formula; space group; system; lab value; functional; remark; result
NbRuPdCu; Pmmm, No. 47; -; -; DFT-PBEsol; -; energy of formation -0.22 eV per atom
MgRu2ZnGa2; P-3m1, No. 164; -; -; PET-MAD-S 1.6 (machine-learned potential); -; "elastic constant C44 42.23 GPa; Poisson's ratio (Hill average) 0.330; longitudinal speed of sound in a polycrystal 5.001 km/s; transverse speed of sound in a polycrystal 2.521 km/s; elastic Debye temperature 347.6 K"
Sc2RuCo; Fm-3m, No. 225; -; -; DFT-r2SCAN; -; volume 15.6 Å³ per atom
Ag10PtAu; Fmmm; +1.5% biaxial strain in the (100) plane; -; HSEsol; -; volume 16.9 Å³ per atom
Cs2SbOCl5; I4mm, No. 107; -; -; DSH; -; calculated band gap 5.10 eV
Sr3CuAg2As3; R32; -; -; r²SCAN+rVV10; -; volume 24.0 Å³ per atom
ordered GaTe0.125Se0.875; P3m1, No. 156; -; -; PET-MAD-S 1.6+D3(BJ) (machine-learned potential); -; energy of formation -0.65 eV per atom
K2SCl4I2; I4/m, No. 87; -; -; DFT-PBEsol; doubtful; hole mass (harmonic mean over directions) 1.349 m_e
TaS2; R-3m, No. 166; -0.8% uniaxial deformation along [1-100]; unstrained TaS2 (Fmm2): volume 35.06 Å³/atom (diffraction); rVV10; -; volume 20.2 Å³ per atom
Ti6Co4CuAg; I4/mmm; -; -; DFT-r2SCAN; -; "density of states within about 0.4 eV of the Fermi level 0.812 states/eV per atom; spin polarisation near the Fermi level 41.91 %; highest zone-centre vibration of the computed cell 297.3 cm⁻¹; largest spin moment on one atom 1.367 μB; energy of mixing from Ti3Co2Cu and Ti3Co2Ag in the P4/mmm structure 27.07 meV/atom"
Cs2CaTeS; Ima2; -; -; DFT-HSE06; -; energy of formation -1.47 eV per atom
Si5CGe4; I-4m2; at 6 GPa; -; DFT-r2SCAN; -; lowest optical phonon at the zone centre (negative if imaginary) 78.54 cm⁻¹
Sr2Lu2Cu2Se3S3; Cm, No. 8; -; -; DFT-r2SCAN; -; "hole mass (harmonic mean over directions) 0.588 m_e; highest zone-centre vibration of the computed cell 286.8 cm⁻¹; energy of mixing from SrLuCuSe3 and SrLuCuS3 in the Cmcm structure 3.621 meV/atom"
Al2CS; P-4m2, No. 115; sheared by +4.5% between the [001] and [110] axes; -; DFT-HSE06; -; calculated band gap 1.08 eV
K4BaSnSe2Te2; Pm; -; -; PET-OMat-S+D3(BJ) (machine-learned potential); -; volume 43.3 Å³ per atom
monoclinic Ba2BiSbO6; -; -; volume 15.54 Å³/atom (diffraction); DFT-r2SCAN; -; volume 15.7 Å³ per atom